Calculated properties

crystal	symmetry	system	method	remark	result	measured
rhombohedral Ge3Bi2Te6	R3m	under biaxial strain of -0.5% in the (0001) plane	DFT-LDA	-	D(E) averaged from about 0.4 eV below to about 0.4 eV above E_F 0.263 states/eV per atom; E_strained − E_unstrained 0.349 meV atom⁻¹; average in-plane stress (tensile positive) -0.338 GPa	-
pyrite-type palladium disulfide	-	-	DFT-LDA	-	D(E) averaged from about 0.4 eV below to about 0.4 eV above E_F 0.554 states/eV per atom	-
orthorhombic Ti3VO8	Cmmm	under biaxial strain of +2.4% in the (001) plane	DFT (PBEsol)	doubtful	D(E) averaged from about 0.4 eV below to about 0.4 eV above E_F 0.292 states/eV per atom; spin polarisation in the vicinity of the Fermi level 81.75 %	-
Ti3WNi2Al6	P2/m	-	DFT-LDA	-	D(E) averaged from about 0.4 eV below to about 0.4 eV above E_F 0.599 states/eV per atom	-
rhombohedral VSn3S8	R-3m	-	DFT (PBE)	-	D(E) averaged from about 0.4 eV below to about 0.4 eV above E_F 0.419 states/eV per atom; spin polarisation in the vicinity of the Fermi level 58.97 %; maximum local spin moment 0.916 μ_B	-
T2-Mo5B2Si	-	under biaxial strain of +1.2% in the (001) plane	r2SCAN+SOC	-	D(E) averaged from about 0.4 eV below to about 0.4 eV above E_F 0.596 states/eV per atom	-
monoclinic Ta3WC4	P2/m	-	DFT-LDA	-	D(E) averaged from about 0.4 eV below to about 0.4 eV above E_F 0.335 states/eV per atom; configurational energy (C2/c ordering taken as zero) 0.854 meV atom⁻¹	-
monoclinic Pt3Co5Si8	Cm	-	optB88-vdW	-	D(E) averaged from about 0.4 eV below to about 0.4 eV above E_F 0.302 states/eV per atom	-
monoclinic Co3NiSi4	P2_1	under biaxial strain of +4.5% in the (100) plane	r2SCAN meta-GGA	doubtful: the average over energy may be far from the value at the Fermi level itself, and can even change the other way	D(E) averaged from about 0.4 eV below to about 0.4 eV above E_F 0.386 states/eV per atom	-
trigonal TaW3S7Se	P3m1	sheared by +4.5% between the [1-100] and [0001] axes	optB88-vdW	-	D(E) averaged from about 0.4 eV below to about 0.4 eV above E_F 0.177 states/eV per atom	-
orthorhombic NbW3S8	Pmm2	-	PBE+D3(BJ)	-	D(E) averaged from about 0.4 eV below to about 0.4 eV above E_F 0.229 states/eV per atom	-
trigonal Cr2MnSb3	P-3m1	under biaxial strain of +1% in the (0001) plane	r2SCAN meta-GGA	-	D(E) averaged from about 0.4 eV below to about 0.4 eV above E_F 0.444 states/eV per atom; spin polarisation in the vicinity of the Fermi level 26.55 %; maximum local spin moment 3.514 μ_B	-
hexagonal TaNbCo3Ga	P-6m2	uniaxial strain ε = -1.6% along [0001]	r2SCAN meta-GGA	-	D(E) averaged from about 0.4 eV below to about 0.4 eV above E_F 1.159 states/eV per atom	-
hexagonal ordered MnTe0.5Se0.5	P-6m2	P = 3 GPa	DFT (PBEsol)	-	D(E) averaged from about 0.4 eV below to about 0.4 eV above E_F 0.834 states/eV per atom; spin polarisation in the vicinity of the Fermi level -56.37 %; maximum local spin moment 4.078 μ_B	-
cubic NiFe	Fd-3m	-	r2SCAN meta-GGA	-	D(E) averaged from about 0.4 eV below to about 0.4 eV above E_F 0.704 states/eV per atom; spin polarisation in the vicinity of the Fermi level -65.47 %; maximum local spin moment 2.847 μ_B	NiFe (alloy, Fm-3m): ordered moment = 2.6 μB (for Fe, neutron diffuse scattering)
orthorhombic ZrFe6Si6	Cmmm	uniaxially strained by +2.25% along [1-100], zero transverse strain	DFT (PBE)	doubtful	D(E) averaged from about 0.4 eV below to about 0.4 eV above E_F 0.834 states/eV per atom; maximum local spin moment 1.438 μ_B; E_strained − E_unstrained 6.124 meV atom⁻¹; applied uniaxial stress (σ > 0 for tension) 6.864 GPa	-
orthorhombic WIr3O8	Cmmm	-	DFT (PBEsol)	-	D(E) averaged from about 0.4 eV below to about 0.4 eV above E_F 0.439 states/eV per atom	-
TaSiC2	P3m1	P3m1 order with 12% unlike pairs	DFT (PBE)	-	D(E) averaged from about 0.4 eV below to about 0.4 eV above E_F 0.219 states/eV per atom	-
monoclinic RuCo3NiSi10	Cm	uniaxial strain ε = -1% along [010]	r2SCAN meta-GGA	-	D(E) averaged from about 0.4 eV below to about 0.4 eV above E_F 0.323 states/eV per atom; E_strained − E_unstrained 0.616 meV atom⁻¹; applied uniaxial stress (σ > 0 for tension) -1.598 GPa	-
orthorhombic TaMo3	Pmma	-	DFT (PBE)	-	D(E) averaged from about 0.4 eV below to about 0.4 eV above E_F 0.499 states/eV per atom; configurational energy (Fm-3m ordering taken as zero) 17.82 meV atom⁻¹	-
rhombohedral Ta3Ru8Al	R3m	-	r2SCAN meta-GGA	-	D(E) averaged from about 0.4 eV below to about 0.4 eV above E_F 1.051 states/eV per atom	-
hexagonal ordered W0.25Mo0.75N	P6_3mc	under biaxial strain of +2% in the (0001) plane	WC	-	D(E) averaged from about 0.4 eV below to about 0.4 eV above E_F 0.385 states/eV per atom	-
orthorhombic SbB7P8	Pmm2	-	TPSS	-	D(E) averaged from about 0.4 eV below to about 0.4 eV above E_F 0.232 states/eV per atom	-
rhombohedral Nb6Zn7	R-3m	under biaxial strain of -4.5% in the (0001) plane	DFT-LDA	-	D(E) averaged from about 0.4 eV below to about 0.4 eV above E_F 0.625 states/eV per atom; average in-plane stress (tensile positive) -17.86 GPa	-